Simulation summary

| Crystal | Symmetry | Functional | B_0 [GPa] | experiment |
|---|---|---|---|---|
| MgWO4 | P2/c, No. 13 | DFT (r2SCAN) | 131 | bulk modulus 160 GPa (wolframite, powder, high-pressure x-ray diffraction) |
| FeCrV4O12 | C2, No. 5 | r2SCAN+U | 70 | - |
| Ca2In3Sn4 | C2/m | DFT (r2SCAN) | 41 | - |
| Ba4GaGe3 | Pmm2 | DFT (r2SCAN) | 30 | - |